According to PBE+U, MnSO4 (Cmcm) has a lattice constant a of 5.317 Å, a lattice constant b of 8.216 Å and a lattice constant c of 6.956 Å. Experimentally, it has a = 5.267, b = 8.046, c = 6.848 Å (diffraction, on the paper's own axes).
At the optB88-vdW level, delta-niobium nitride (at a pressure of 10 GPa) shows a volume of 10.6 Å³/atom. In experiments on NbN (Fm-3m) at ambient pressure, the volume is 10.50 Å³/atom (diffraction).
According to WC, zinc-blende ZnS (F-43m) (uniaxially strained by +0.5% along [110]) has a volume of 19.6 Å³/atom. Experiment gives unstrained ZnS (F-43m) a volume of 20.51 Å³/atom (diffraction).
At the DFT-PBEsol level, AgNaO (P4/mmm) (at 2.5 GPa) (remark: without LO-TO splitting) shows a highest zone-center phonon frequency of 630 cm-1.
According to mBJ, gamma-magnesium orthosilicate (uniaxially strained by -2.4% along [110]) has a hole mass (harmonic mean over directions) of 2.277 m_e.
According to MACE-MPA-0 (machine-learned potential), SnNiAuIn (P3m1) has a formation energy of -0.21 eV/atom.
According to PBE+D3(BJ), BiSbSeTe2 (C2/m) (ordered, space group C2/m, 56% unlike pairs) has a volume of 30.6 Å³/atom.
At the SCAN level, Al2GaBP4 (Cm) (remark: doubtful: it includes the strain energy of another functional's geometry) shows a formation energy of -0.26 eV/atom.